First-principles data

Compound, Space group, Case, Theory, Remark, Average volume per atom [Å³ per atom], experiment
Lu2ZrIn, "P4/mmm, No. 123", -, HSE06, -, 25.9, -
TaV2CN2, "Cm, No. 8", -, PBEsol, -, 9.4, -
TiTa2W3, Cmm2, -, r2SCAN, -, 16.7, -
MgLaYAl, F-43m, -, PET-OMAD-S (machine-learned potential), -, 25.9, -
Mg4PAsI2, P2/m, -, HSE06, -, 24.1, -
Ta5Hg, "P4/mmm, No. 123", -, MACE-MPA-0 (machine-learned potential), -, 18.6, -
HfAu2, "I4/mmm, No. 139", -, PET-OMAD-S (machine-learned potential), -, 17.9, -
ordered Ge0.5Si0.5O2, "Cmmm, No. 65", -, PBEsol, -, 8.6, -
AgK2Rb2F5, C2/m, -, PBEsol, -, 18.9, -
CdHg2Se2Te, "Imm2, No. 44", -, CAM-B3LYP, -, 31.4, -
ordered GaTe0.5Se0.5, "R3m, No. 160", biaxially strained by +3% in the (0001) plane, optB88-vdW, -, 29.8, -
Ba2OsBiO6, "R-3, No. 148", -1.5% uniaxial strain parallel to [1-100], MACE-MPA-0 (machine-learned potential), "not the ground state; doubtful: the cells may differ in a second way, such as a distortion that only some of them made, so their differences needn't come from the stated change", 15.9, -
Pd5Sn7, I4mm, -, HSE03, -, 21.0, -
W4AuSnC2, "P-6m2, No. 187", -, r2SCAN, -, 14.4, -
Cs2CdGeCl6, "Fm-3m, No. 225", -, PBEsol, -, 28.5, -
B2 MgTl, -, -, PBEsol, -, 23.7, volume 23.88 Å³/atom (diffraction)